Simulation summary

| Formula | Space group | Case | Method | Remark | Result | experimental value |
|---|---|---|---|---|---|---|
| In$_2$CdSnO$_4$ | P4mm, #99 | - | r2SCAN meta-GGA | - | calculated smallest direct gap 0.438 eV | - |
| HfTiBN | R3m, #160 | ε$_{biax}$ = +1% in the (0001) plane | DFT (PBE) | - | ε$_{zz}$ (z normal to the (0001) plane) -0.656 % | - |
| NaLiCu2O2 | Immm | - | MACE-MPA-0 (machine-learned potential) | - | E$_f$ -1.15 eV/atom | - |
| rock-salt InSb | Fm-3m | +1.5% biaxial strain in the (001) plane | r2SCAN meta-GGA | - | electronic density of states near the Fermi level (within about 0.2 eV) 0.623 states/eV per atom; average band velocity magnitude at E$_F$ 9.617 10⁵ m/s; mean biaxial stress (tension positive) 1.624 GPa | - |
| Fe$_9$AuSn$_2$ | Cmmm, #65 | - | MACE-MPA-0 (machine-learned potential) | - | softest optical mode frequency at q = 0 (negative if unstable) 63.22 cm-1 | - |
| PbCdSSe | R3m, #160 | at p = 1 GPa | revPBE+D3(BJ) | - | calculated E$_{gap}$ 0.61 eV | - |
| FeZn | Pm-3m, #221 | - | DFT (PBEsol) | - | ρ 8.440 g/cm3; mean distance to the closest neighbouring atom 2.493 angstrom; unit-cell parameter a 2.879 angstrom; mean bond length between the Fe site and its 8 nearest neighbours 2.493 angstrom | - |
| tetragonal SrSnO$_3$ | I4/mcm, #140 | - | DFT (PBEsol) | - | calculated E$_{gap}$ 1.82 eV | SrSnO3 (Pnma): band gap 3.9 eV (powder, 295 K, UV-Vis-NIR reflectance) |
| ordered In$_{0.5}$Ga$_{0.5}$Se | - | 2D form, uniaxial strain of +2% parallel to the shortest primitive vector, no Poisson relaxation | PET-OMat-S+D3(BJ) (machine-learned potential) | without LO-TO splitting | highest-frequency Γ mode without LO–TO splitting 258 cm-1 | - |
| CoFe$_2$O$_4$ | Fd-3m, #227 | - | RPBE | - | net spin moment 0.71 μB/atom | saturation moment per atom 0.529 μB (spinel, 0 K) |
| LiCdPdSn | F-43m, #216 | - | DFT (PBEsol) | - | B$_0$ 86 GPa | - |
| LiGaVO$_4$ | C2/c, #15 | - | PBE+U | - | E$_f$ -2.38 eV/atom | - |
| ordered CdS$_{0.6}$Se$_{0.4}$ | R3m, #160 | at p = 4 GPa | vdW-DF2 | - | average electron effective mass 0.07 m₀ | - |
| MgCdZnO$_3$ | Imm2, #44 | - | DFT (PBE) | - | calculated smallest direct gap 0.764 eV | - |
| TaNbCN | Pm | +3% uniaxial strain along [100], other dimensions held | r2SCAN meta-GGA | - | electronic density of states near the Fermi level (within about 0.2 eV) 0.503 states/eV per atom; strain energy E$_s$ 9.436 meV per atom; longitudinal stress in uniaxial tension (+) or compression (−) 7.674 GPa | - |
| ZrSi$_3$C$_4$ | P3m1, #156 | - | GFN1-xTB (tight binding) | - | calculated E$_{gap}$ 0.66 eV | - |